DFT results

potassium lanthanum niobium oxide (K2LaNb2O7) (space group I4/mmm, no. 139) / r²SCAN / net magnetization 0.00 Bohr magnetons per atom
BiNbO4 (space group I41/a) / r²SCAN, averaged at 300 K / average effective mass of holes 1.56 m₀
Na2Dy3O(BO3)3 (space group Cm, no. 8) / r²SCAN / calculated density 5.49 g cm⁻³ / energy relative to the most stable decomposition products 43 meV per atom
Sc5Sn3 (space group P63/mcm) / r²SCAN / calculated density 5.15 g cm⁻³ / energy relative to the most stable decomposition products -82 meV per atom / cohesive energy Ec 4.49 eV per atom / electronic DOS g(EF) 0.62 per eV per atom
FrHBr2 (space group C2/m, no. 12) / r²SCAN / net magnetization 0.00 Bohr magnetons per atom
sodium lithium iodide (NaLi3I4) (space group Pca21, no. 29) / r²SCAN, of the electrons alone, at long wavelengths / birefringence magnitude 0.013 / index of refraction (n) 1.711
AgAuTe2 (space group P-3m1) / r²SCAN+rVV10, for the best-conducting or the mean polarisation / energy of the lowest-lying plasmon mode for the most conducting or the mean polarization 13.86 eV
KBr (space group P63/mmc), no spin / r²SCAN / calculated smallest direct gap 4.76 eV [measured: KBr (Fm-3m): band gap = 7.4 eV]
CoSbTe (space group Pmn21, no. 31) / r²SCAN / spectral width of the hyperbolic region 0.07 eV / chroma √(a*² + b*²) 1 / L* value 77 / CIELAB a* 0.00 / b* -1 / lowest principal plasma energy 1.44 eV
Al4Si4C7 (space group R-3m, no. 166) / HSE06 / calculated smallest direct gap 2.36 eV
Y2MgCBr4 (space group R-3m, no. 166) / r²SCAN+rVV10 / net magnetization 0.00 Bohr magnetons per atom
lead tin iodide (PbSnI4) (space group C2/m, no. 12) / a calculation of effective masses (r²SCAN on HSE06+D3's structure, without spin-orbit coupling) / average effective mass of holes 0.86 m₀ / m*_DOS,e 0.50 m₀ / electron effective mass in the lightest direction 0.27 m₀ / electron effective mass in the heaviest direction 2.15 m₀ / CB to CB+1 separation ΔE at the CBM k-point 0.42 eV / DOS effective mass md* for holes 1.03 m₀
Na6P2O5S3 (space group P1, no. 1) / r²SCAN+rVV10 / calculated density 2.41 g cm⁻³ / cohesive energy Ec 4.22 eV per atom
CsSn(CO3)F (space group Cm, no. 8) / at 0 K, r²SCAN / largest clamped electro-optic coefficient 8.55 pm/V / clamped (n³r)_max 41.8 pm/V / maximum clamped n³r/ε (ε along the applied field) 5.27 pm/V
CaAg2Ge2 (space group I4/mmm) / r²SCAN / net magnetization 0.00 Bohr magnetons per atom
rock-salt HfC (space group Fm-3m) / r²SCAN / calculated density 12.66 g cm⁻³ / electronic DOS g(EF) 0.11 per eV per atom [measured: density = 12.2 g/cm³ (ceramic, bulk density)]
calcium tetrafluoroberyllate (space group I41/a, no. 88) / r²SCAN / atomic volume 10.8 Å³/atom
lithium palladium arsenide (LiPdAs) (space group F-43m, no. 216) / r²SCAN / atomic volume 16.6 Å³/atom
ZnGa2SiN4 (space group Pmn21, no. 31) / r²SCAN / mh* along the heaviest direction 1.95 m₀ / VB1–VB2 splitting at the VBM 0.42 eV / closest approach in energy of the next band to the lowest conduction band in the vicinity of the CBM 2.23 eV / smallest energy separation to the next band among states near the valence band maximum 0.01 eV / energy of the lowest opposite-spin conduction state above the conduction band minimum 0.00 eV / magnitude of the exchange splitting of the valence band edge 0.00 eV
Mg6V4As2O21 (space group C2) / r²SCAN / electronic contribution to the dielectric constant 3.65 / minimum optical vibrational frequency 48 1/cm / frequency of the highest optical mode at the Γ point (LO–TO splitting included) 1038 1/cm / 1/ε∞ − 1/ε_0 0.239
thallium hafnium selenide (Tl2HfSe3) (space group P21/m, no. 11) / HSE06 / calculated smallest direct gap 1.10 eV
lithium gold sulfide (LiAuS2) (space group P42/mmc, no. 131) / r²SCAN+rVV10 (remark: without LO-TO splitting) / ω_max(Γ) 478 1/cm
iodine chloride (space group P21/c, no. 14) / r²SCAN / Cl EFG Vzz 34.60 10²¹ V/m² / EFG asymmetry parameter η at Cl 0.06 / ³⁵Cl NQR frequency 34.19 MHz / ³⁵Cl nuclear quadrupole coupling constant 68.34 MHz
ZrAuAl intermetallic (space group Pnma, no. 62) / r²SCAN / net magnetization 0.17 Bohr magnetons per atom
LiCu2Al intermetallic (space group Fm-3m, no. 225) / PBEsol with the coupling to phonons / Sommerfeld constant γ 3.30 mJ/(mol K²)
potassium plutonium chloride (K2PuCl6) (space group C2/m, no. 12) / r²SCAN+rVV10 (remark: the magnetic order is undecided) / net magnetization 0.44 Bohr magnetons per atom
Li3Al3SiCl16 (space group P-43n) / r²SCAN / electronic contribution to the dielectric constant 2.36 / lowest optical phonon frequency at Γ 33 1/cm / frequency of the highest optical mode at the Γ point (LO–TO splitting included) 610 1/cm / average polar-mode frequency ⟨ω⟩ 153 1/cm
Ca2Pd3Au intermetallic (space group R-3m, no. 166) / r²SCAN / smallest principal value of the phonon-limited resistivity tensor at 300 K 9.27 μΩ cm
trimolybdenum phosphide (space group I-42m, no. 121) / r²SCAN / atomic volume 14.4 Å³/atom [measured: volume = 14.46 Å³/atom (173 K, diffraction)]
IrBe2Al (space group Fm-3m) / r²SCAN / calculated density 8.99 g cm⁻³ / cohesive energy Ec 5.01 eV per atom / electronic DOS g(EF) 0.33 per eV per atom
3R-AgScO2 / r²SCAN / ΔEf -2.49 eV per atom
barium lead chloride (BaPb2Cl6) (space group P-62m, no. 189) / vdW-DF-cx / calculated E_gap 3.23 eV